First-principles data

- rock-salt LiCl in Fm-3m: DFT-PBEsol volume 16 Å³/atom; vs experiment: volume 17.00 Å³/atom (diffraction)
- TiWSi4 in Amm2: DFT-PBEsol first-shell Ti bond distance (max.) 2.680 Å
- Ba4HfSnNb2O12 in P4/mmm: DFT-PBEsol ρ_calc 7.295 g/cm³, mean NN distance 2.219 Å, unit cell dimension a 5.803 Å, lattice parameter c 8.275 Å, ⟨dNN⟩ (Nb site, 6-fold coordination) 2.051 Å
- ZrNiSi2 in Pmc21, +0.5% biaxial strain in the (100) plane: MACE-MPA-0 (machine-learned potential) volume 15 Å³/atom
- SnSi2CGe2 in Imm2, +2.4% (010) biaxial strain: DFT-PBE N(E) within ~0.2 eV of EF 0.022 states/eV per atom, strain energy Es 12.42 meV atom⁻¹, mean biaxial stress (tension positive) 4.147 GPa
- Ni12Hf2P7 in P-6: DFT-PBE net spin moment 0.0 μ_B/atom
- Mg2Ca2OF6 in Pmmn, +1% (001) biaxial strain: DFT-PBEsol unit cell dimension a 7.090 Å, unit-cell parameter b 7.515 Å, lattice parameter c 5.162 Å, ρ_calc 3.125 g/cm³, mean NN distance 2.085 Å, minimum distance from O to its nearest neighbors 2.007 Å
- CdCs3Cl5 in I4/mcm: DFT-PBE calculated bandgap 3.4 eV
- HfWO4 in Cmmm: DFT-HSE06 calculated bandgap 0.0 eV
- Ti2ZrHfSi4 in Pm, uniaxial [001] strain of +1.5%: DFT-PBE N(E) within ~0.2 eV of EF 0.315 states/eV per atom, strain energy Es 1.827 meV atom⁻¹, uniaxial stress σ (positive in tension) 2.361 GPa
- Cd2SSe in R3m: vdW-DF volume 30 Å³/atom
- Bi3SbTe6, two-dimensional (2D) nanosheet, uniaxial strain of +0.5% parallel to the shortest primitive vector: rev-vdW-DF2 (remark: doubtful) electron affinity (EA) 4.6 eV
- NiPtTe2 in P-3m1: DFT-PBE unit cell dimension a 4.163 Å, lattice parameter c 5.421 Å, ρ_calc 10.39 g/cm³, mean NN distance 2.713 Å, minimum distance from Te to its nearest neighbors 2.716 Å, first-shell Te bond distance (max.) 2.804 Å
- Hg3S2Te in P3m1: SevenNet-0 (machine-learned potential) (remark: without LO-TO splitting) highest-frequency Γ mode without LO–TO splitting 251 cm⁻¹
- Al12P6As3BiSb2 in P1: DFT-PBE (remark: doubtful: it includes the strain energy of another functional's geometry) enthalpy of formation -0.4 eV/atom
- GaAl2AsSb2 in P3m1: GW (G0W0@PBE) calculated bandgap 0.7 eV
- ordered Ga0.5Al0.5N in P3m1, +1% (0001) biaxial strain: PET-MAD-S 1.6 (machine-learned potential) strain energy Es 2.895 meV atom⁻¹, mean biaxial stress (tension positive) 4.190 GPa
- TiN: DFT-r2SCAN volume 10 Å³/atom; vs experiment: volume 9.51 Å³/atom (diffraction)
- In in Im-3m: AM05 volume 26 Å³/atom; vs experiment: In (I4/mmm): volume 26.14 Å³/atom (diffraction)
- ZnMg2O3 in P-3m1, uniaxial [0001] strain of -3.6%: DFT-PBE (remark: without LO-TO splitting) highest-frequency Γ mode without LO–TO splitting 610 cm⁻¹
- B2 AlNi in Pm-3m, on the lattice of AlCu: DFT-PBEsol N(E) within ~0.2 eV of EF 0.452 states/eV per atom, average vF 6.998 10⁵ m/s, highest spin moment of any atom 0.000 μB
- ZnCd3S2Se2 in Pm, +1.2% (001) biaxial strain: SevenNet-0 (machine-learned potential) strain energy Es 1.878 meV atom⁻¹, mean biaxial stress (tension positive) 0.948 GPa
- B2 HfRu in Pm-3m: LAK N(E) within ~0.2 eV of EF 0.147 states/eV per atom
- ordered Sn0.5Si0.5O2 in P2, at p = 3 GPa: HSE06@PBE calculated bandgap 4.0 eV
- ordered Ga0.75Al0.25As in Amm2: DFT (LDA) lowest ω_opt(Γ) (< 0 if imaginary) 54.79 cm⁻¹
- NiAs-type PtSn in P63/mmc: DFT-PBEsol lowest ω_opt(Γ) (< 0 if imaginary) 76.98 cm⁻¹
- Au2Ag2OSe in Amm2: DFT-PBE volume 22 Å³/atom
- Sc2In3YN6 in Cm: DFT-r2SCAN calculated minimum vertical band gap 1.924 eV
- ordered Cd0.5Zn0.5O in P4/nmm: WC N(E) within ~0.2 eV of EF 0.183 states/eV per atom
- Zn2CdO3 in C2: SevenNet-l3i5 (machine-learned potential) enthalpy of formation -1.3 eV/atom
- SnZrSr2O6 in I4/m, +2% (110) biaxial strain: PW91 (remark: doubtful) electron effective mass m* 0.49 m_0
- wurtzite CdSe in P6_3mc, +1.5% shear deformation between [11-20] and [1-100]: PET-OMat-S (machine-learned potential) (remark: without LO-TO splitting) highest-frequency Γ mode without LO–TO splitting 174 cm⁻¹